At the HSE06+D3 level, Sr3PbI4F4 (P4mm) shows a calculated electronic band gap of 3.5 eV.
At the DD-r²SCANH with spin-orbit coupling level, the cesium mercury cadmium fluoride Cs2HgCdF6 (Fm-3m, No. 225) shows a calculated electronic band gap of 6.1 eV.
According to r2SCAN, intermetallic BaPb2Bi (I4/mmm, No. 139) has a calculated electronic band gap of 0.0 eV.
According to HSE06, the potassium calcium cadmium phosphide KCa2Cd2P3 (R-3m, No. 166) has a calculated electronic band gap of 1.3 eV.
At the HSE06 level, RbGa3 (I-4m2) shows a calculated electronic band gap of 0.6 eV.
At the HSE06 level, the lithium manganese iron oxide LiMnFeO3 (C2221, No. 20) shows a calculated electronic band gap of 3.0 eV.
According to HSE06, the magnesium rhenium oxide MgReO3 (R3c, No. 161) has a calculated electronic band gap of 2.7 eV.
According to HSE06, intermetallic Cs3SrInPb3 (Cmc21, No. 36) has a calculated electronic band gap of 0.9 eV.
At the HSE06 level, Br2F4MgPb2 (P4mm, No. 99) shows a calculated electronic band gap of 4.2 eV.
At the HSE06 level, the rubidium scandium chromium oxide RbScCr2O8 (C2/m, No. 12) shows a calculated electronic band gap of 3.8 eV.
At the HSE06 level, the magnesium beryllium hydride MgBe2H6 (F222, No. 22) shows a calculated electronic band gap of 6.1 eV.
At the r2SCAN level, the lutetium bismuth oxide LuBiO4 (P-1, No. 2) shows a calculated electronic band gap of 1.2 eV.
Experimentally, LaVO4 (monoclinic monazite, P21/c) has a band gap of 3.5 eV (powder). According to r2SCAN, lanthanum vanadate (LaVO4) (I41/a, No. 88) (without spin polarization) has a calculated electronic band gap of 3.5 eV.
At the HSE06 level, GeOS2Th (P4/nmm, No. 129) shows a calculated electronic band gap of 0.9 eV.
At the r2SCAN level, LaCoSb2 (P4/nmm) shows a calculated electronic band gap of 0.0 eV.
According to r²SCAN+U, FeKO6Si2 (P1, No. 1) has a calculated electronic band gap of 3.7 eV.